Simulation summary

Q: What does PET-OMAD-S (machine-learned potential) give for paraelectric lithium niobate (at 8 gigapascals)?
A: The volume per atom is 10 Å3/atom.
Experimentally, LiNbO3 (R-3c) at ambient pressure has a volume of 10.29 Å³/atom (diffraction).

Task: estimate the rev-vdW-DF2 result for yttrium iodide (P-31m, no. 162).
Answer: heat of formation -1.8 eV atom⁻¹
In experiments on YI3 (R-3), the formation enthalpy is -573.2 kJ/mol.